rhombohedral Al1 In2 N5 Y2 in #166; PET-MAD-S 1.6 (machine-learned potential); average volume per atom: 12.5 Å³/atom
orthorhombic tridymite (SiO2) in #20; DFT-HSE06; calculated minimum direct band gap: 7.407 eV; vs measured: SiO2 (P42/mnm): optical gap = 8.75 eV (single crystal, 290 K, optical absorption threshold)